Computed values

Sn2InN (space group R-3m)
functional: hybrid DFT (HSE06)
B0: 56 GPa

As2SSe2 (space group Immm)
functional: DFT (PBEsol)
B0: 54 GPa

Zr2Cu3Ga (space group R-3m)
functional: PET-OMat-S (machine-learned potential)
B0: 116 GPa

AgNi3Al4 (space group Cmmm)
functional: DFT (PBEsol)
B0: 155 GPa

CaZn3O4 (space group Pm-3m)
functional: rigid-ion Morse (force field)
B0: 150 GPa

MgMn2NAs (space group Cmcm)
functional: DFT (r2SCAN)
remark: doubtful: a missing or small moment may come from starting with too little spin, or none
B0: 169 GPa

NbPtGa (space group F-43m)
functional: vdW-DF3-opt1
B0: 178 GPa

LaCl2I (space group R-3m)
functional: vdW-DF-cx
B0: 26 GPa

Co3Nb2O8 (space group P-1)
functional: SevenNet-l3i5 (machine-learned potential)
B0: 125 GPa

Ni2Pt2Al (space group C2/m)
functional: DFT (PBEsol)
B0: 229 GPa

CuAlSTe (space group I212121)
functional: DFT (PBEsol)
B0: 70 GPa

CaCuZnAl (space group R3m)
functional: DFT (PBEsol)
B0: 57 GPa

ZrAuCuIn (space group F-43m)
functional: HSE03
B0: 128 GPa

In4Al3P2Sb5 (space group R3m)
functional: MACE-MPA-0 (machine-learned potential)
B0: 48 GPa

PbGe3 (space group R-3m)
functional: MACE-MPA-0 (machine-learned potential)
B0: 47 GPa

CaV2O6 (space group C2/m)
functional: DFT (PBEsol)
B0: 28 GPa
lab value: bulk modulus 49.1 GPa (powder, high-pressure synchrotron X-ray diffraction)